monoclinic WCl4 (No. 14) / r2SCAN+rVV10 / mean atomic volume 23.4 A^3/atom
tetragonal Tl2WO4 (No. 139) / HSE06 / mean atomic volume 17.4 A^3/atom
SiB2O5 (P1) / r2SCAN / mean atomic volume 13.6 A^3/atom
PbSb2Te4 (R-3m) / r2SCAN+rVV10 / mean atomic volume 33.2 A^3/atom
tetragonal BaIr2Ge2 (No. 139) / r2SCAN / mean atomic volume 21.4 A^3/atom
CeNiC2 (Cc), no spin / r2SCAN / mean atomic volume 12.8 A^3/atom
triclinic NiCo2FeSe8 (No. 2) / r2SCAN+rVV10 / mean atomic volume 16.9 A^3/atom
orthorhombic Cr3MnSi2B4 (No. 25) / PBE / mean atomic volume 8.9 A^3/atom
hexagonal LiTlTe (No. 194) / r2SCAN+rVV10 / mean atomic volume 28.9 A^3/atom
rhombohedral KPd3TlS2 (No. 166) / r2SCAN / mean atomic volume 24.1 A^3/atom
rutile-type PdF2 (P42/mnm) / r2SCAN / mean atomic volume 14.0 A^3/atom [lab value: volume = 13.87 Å³/atom (diffraction)]
cubic CaMg3Te4 (No. 215) / r2SCAN / mean atomic volume 36.3 A^3/atom